[a learned potential, on slabs that it relaxed and DFT didn't] L10 silver antimony telluride, face: (0 0 1): weighted surface energy ⟨γ⟩ from the Wulff construction (slabs optimised with an ML potential, not with DFT) = 0.40 J m⁻², relative area of the predominant {hkl} family on the equilibrium crystal shape (ECS), from MLIP-optimized slabs without DFT reoptimization = 24 %, Wulff shape flatness (MLIP-relaxed slabs, no DFT relaxation) = 1.12, elongation of the Wulff polyhedron based on surface slabs relaxed by a machine-learned force field instead of DFT = 1, sphericity Ψ of the Wulff construction from slabs optimized with a machine-learned interatomic potential and not with DFT = 0.95, relative area of the {001} form in the equilibrium morphology (slabs optimised with a machine-learning force field, not by DFT) = 24 %
[DFT-r2SCAN] monoclinic scandium oxyfluoride (P21/c, No. 14): atomic volume = 11.4 Å^3/atom; vs experiment: volume = 11.46 Å³/atom (diffraction)
[vdW-DF3-opt2] KAs4O6I (P6/mmm): magnetization M = 0.00 μB/atom
[DFT-r2SCAN] LaPt6B2 (lanthanum platinum boride) (R-3m, No. 166): atomic volume = 15.8 Å^3/atom
[DFT-HSE06] LiTaSe3 (lithium tantalum selenide) (C2, No. 5): theoretical band gap E_g = 1.08 eV
[DFT-r2SCAN] tetragonal barium tetrafluorostannate: crystallographic density D_x = 5.29 g cm⁻³, formation energy with respect to competing phases = -26 meV/atom, E_coh = 4.81 eV atom⁻¹; vs experiment: density = 5.15 g/cm³ (tetragonal, X-ray density)
[DFT-PBEsol] rhodium on a film of 2 MgS atomic layers on (110)-oriented InP: log10 of the midgap density of states = 13.01 per eV and cm², interfacial separation energy = 1.33 J m⁻², Schottky pinning parameter S = 0.48
[our DFT code (r2SCAN-D4)] microporous SiO2 (IZA code ATO) at 390 K under a pressure of 8 bar, 10% CF4 in N2, evacuated to 0.02 bar: percentage released = 95.5 %
[r2SCAN+rVV10] Tl2Cu2SiS4 (C2/c, No. 15): magnetization M = 0.00 μB/atom
[DFT-r2SCAN] intermetallic LaNiIn (C2/m, No. 12): magnetization M = 0.00 μB/atom
[DFT-r2SCAN] Tm3Cu4Si4 (thulium copper silicide) (Immm, No. 71), non-spin-polarized: crystallographic density D_x = 7.90 g cm⁻³, electronic DOS g(E_F) = 0.396 per eV per atom
[DFT-r2SCAN] Ca2HgBr6 (R-3): electron DOS mass = 0.93 m0, m*_e along the lightest axis = 1.03 m0, maximum directional electron effective mass = 1.29 m0, vertical energy gap from the conduction band edge to the next band up = 3.37 eV, hole density-of-states effective mass = 13.98 m0, m_h* along the lightest direction = 2.81 m0
[r2SCAN+rVV10] ScInTe2 (P-3m1), (0001) surface: surface energy = 0.23 J m⁻²
[our DFT code (PBE)] gold on a film of 1 BeTe atomic layers on (110)-oriented InP: electron barrier height = 0.745 eV, interfacial separation energy = 1.08 J m⁻²
[our DFT code (r2SCAN)] 4H-SiC, doped with 10^20.7 cm⁻³ Al, grown at 1600 °C with anion share 1: common logarithm of the number of holes per cubic centimeter = 20.70, acceptor level E_A = 0.160 eV, supersaturation expressed as a chemical potential difference = 0.534 eV
[DFT-PBE] Hf2Be2I (hafnium beryllium iodide) (P-6m2, No. 187): crystallographic density D_x = 9.46 g cm⁻³, formation energy with respect to competing phases = 116 meV/atom, E_coh = 4.55 eV atom⁻¹, electronic DOS g(E_F) = 0.56 per eV per atom
[r2SCAN+rVV10] W2SeS3 (P-3m1): crystallographic density D_x = 8.02 g cm⁻³, formation energy with respect to competing phases = 9 meV/atom, E_coh = 5.62 eV atom⁻¹
[rev-vdW-DF2] Sn2SeS (P21/m, No. 11): crystallographic density D_x = 5.56 g cm⁻³, formation energy with respect to competing phases = 6 meV/atom
[r2SCAN+rVV10] cubic perovskite KPaO3: enthalpy of formation = -3.39 eV atom⁻¹
[DFT-PBEsol] intermetallic Mg2Zn11 (Pm-3, No. 200): atomic volume = 15.0 Å^3/atom; vs experiment: volume = 16.04 Å³/atom (diffraction)
[our DFT code (r2SCAN)] SnO, doped with 10^19.6 cm⁻³ Li, grown at 680 °C with anion share 1 (remark: in holes, at the solubility limit): log₁₀(doping limit/cm⁻³) = 20.20
[DFT-r2SCAN] RuAsSe (P21/c, No. 14): magnetization M = 0.00 μB/atom
[DFT-r2SCAN] La2Pd2Pb (P4/mbm): crystallographic density D_x = 9.15 g cm⁻³, formation energy with respect to competing phases = -40 meV/atom, E_coh = 4.68 eV atom⁻¹, electronic DOS g(E_F) = 0.54 per eV per atom
[HSE (33% exact exchange) defect energies in mass action] GaP, doped with 10^16.97 cm⁻³ Zn, grown at 800 °C with anion share 0.75 and 10^−1 bar of hydrogen, annealed at 475 °C: common logarithm of the number of holes per cubic centimeter = 16.94, common logarithm of the compensating charge per cubic centimetre = 13.72
[DFT-r2SCAN] intermetallic MgNiCu (Imma, No. 74): theoretical band gap E_g = 0.00 eV
[DFT-r2SCAN] CsLi2F3 (Cmc21): magnetization M = 0.00 μB/atom
[VASP (PBEsol)] crystal of SnS with sodium doping of 10^19.95 per cm³, thermally annealed at 350 °C following 700 °C growth at anion share 1 under hydrogen at 10^−4 bar (remark: hydrogen from H2 or its compound with the anion, whichever gives it the lower chemical potential): common logarithm of the number of holes per cubic centimeter = 20.24, acceptor level E_A = 0.00140 eV, supersaturation expressed as a chemical potential difference = -0.325 eV
[DFT-PBEsol] TbNi2B5C (Amm2, No. 38) (remark: 4f moments left out): magnetization M = 0.00 μB/atom
[DFT-HSE06] NbO2Br (niobium dioxide bromide) (Ama2, No. 40): theoretical minimum vertical gap between the valence and conduction bands = 2.88 eV
[DFT-r2SCAN] K3RhCl6 (potassium rhodium chloride) (P21/c, No. 14): enthalpy of formation = -1.71 eV atom⁻¹
[r2SCAN (on a learned potential's structures, which DFT didn't relax again where its forces were small, with any size correction from that potential's own relaxations)] Mg3SbAs (P3m1, No. 156), ion: Mg, by: vacancy, directions: 3: activation barrier for magnesium vacancy migration in three dimensions = 0.68 eV
[r2SCAN+rVV10] MnICl (Pmmn, No. 59): atomic volume = 35.7 Å^3/atom